At the DFT-LDA level, cubic BiCoAg2 (space group Fm-3m) (remark: doubtful) shows a density of states within about 0.2 eV of the Fermi level of 1.335 states/eV per atom, a mean Fermi velocity of 1.925 10⁵ m/s and a spin polarisation near the Fermi level of -76.75 %.

According to DFT-LDA, rhombohedral NbSbCl (space group R3m) (remark: doubtful) has a density of states within about 0.2 eV of the Fermi level of 0.495 states/eV per atom.

At the GGA-PBEsol level, cubic InC (space group Fm-3m) (lattice fixed to that of InN) shows a density of states within about 0.2 eV of the Fermi level of 0.475 states/eV per atom, a mean Fermi velocity of 8.336 10⁵ m/s, a shear modulus (Hill average) of 78.82 GPa, a Young's modulus (Hill average) of 209.2 GPa, an elastic constant C11 of 357.4 GPa and an elastic constant C12 of 124.2 GPa.

At the GGA-PBEsol level, monoclinic AlCr2As (space group P21) (+3% (100) biaxial strain, out-of-plane dimension fixed) (remark: doubtful) shows a density of states within about 0.2 eV of the Fermi level of 0.839 states/eV per atom, a spin polarisation near the Fermi level of 12.46 %, a largest spin moment on one atom of 1.665 μB, an energy relative to the unstrained cell of 22.92 meV/atom and a mean in-plane stress, positive in tension of 8.768 GPa.

At the r2SCAN meta-GGA level, monoclinic CdCoSb2S2 (space group Pm) shows a density of states within about 0.2 eV of the Fermi level of 0.175 states/eV per atom.

According to GGA-PBEsol, monoclinic Sn2Cu3Ag3 (space group Pm) (uniaxial strain ε = +2% along [001]) has a density of states within about 0.2 eV of the Fermi level of 0.280 states/eV per atom.

At the AM05 level, ZrRuSi (space group P-62m) (+3% biaxial strain in the (11-20) plane, other dimensions held) shows a density of states within about 0.2 eV of the Fermi level of 0.471 states/eV per atom.

At the GGA-PBE level, tetragonal WGeSi (space group I4mm) (+2% (001) biaxial strain, out-of-plane dimension fixed) shows a density of states within about 0.2 eV of the Fermi level of 0.174 states/eV per atom, a mean Fermi velocity of 4.529 10⁵ m/s, an energy relative to the unstrained cell of 16.51 meV/atom and a mean in-plane stress, positive in tension of 8.765 GPa.

According to GGA-PBEsol, tetragonal PdF2 (space group P42/mnm) (lattice fixed to that of NiF2) (remark: doubtful: the cells may be in different spin or electronic states, so their differences needn't come from the stated change) has a density of states within about 0.2 eV of the Fermi level of 0.661 states/eV per atom.

At the LAK level, orthorhombic Al5Nb3 (space group Pmmm) shows a density of states within about 0.2 eV of the Fermi level of 0.468 states/eV per atom.

According to rev-vdW-DF2, trigonal PtHfSe2Te2 (space group P3m1) has a density of states within about 0.2 eV of the Fermi level of 0.145 states/eV per atom.

According to r2SCAN meta-GGA, NiPt (space group P-6m2) (+2.4% uniaxial strain along [0001]) has a density of states within about 0.2 eV of the Fermi level of 1.253 states/eV per atom, a mean Fermi velocity of 2.999 10⁵ m/s, a spin polarisation near the Fermi level of -70.88 %, a largest spin moment on one atom of 0.915 μB and a uniaxial stress, positive in tension of 6.395 GPa. Experimentally, unstrained Ni0.5Pt0.5 (alloy, Fm-3m) has an ordered moment of 0.28 μB (for Ni, magnetic diffuse neutron scattering).

At the GGA-PBE level, fluorite-type Al2Cu shows a density of states within about 0.2 eV of the Fermi level of 0.281 states/eV per atom, a mean Fermi velocity of 11.44 10⁵ m/s, a shear modulus (Hill average) of 53.67 GPa, a Young's modulus (Hill average) of 135.4 GPa, an elastic constant C11 of 153.4 GPa and an elastic constant C12 of 65.30 GPa. Measurements on Al2Cu (I4/mcm) find a shear modulus of 41.4 GPa (4.2 K, ultrasonic pulse-echo). Measurements on Al2Cu (theta phase, I4/mcm) find a Young's modulus of 109.9 GPa (4.2 K, pulse-echo-overlap ultrasound).

According to GGA-PBEsol, rhombohedral PtHgO2 (space group R-3m) has a density of states within about 0.2 eV of the Fermi level of 0.858 states/eV per atom and a mean Fermi velocity of 3.599 10⁵ m/s.

According to r²SCAN+rVV10, orthorhombic Zr2Sr2Se3Te3 (space group Amm2) has a density of states within about 0.2 eV of the Fermi level of 0.206 states/eV per atom.

According to MS2, tetragonal LiInO (space group P4/mmm) (external pressure of 2.5 GPa) has a density of states within about 0.2 eV of the Fermi level of 0.145 states/eV per atom.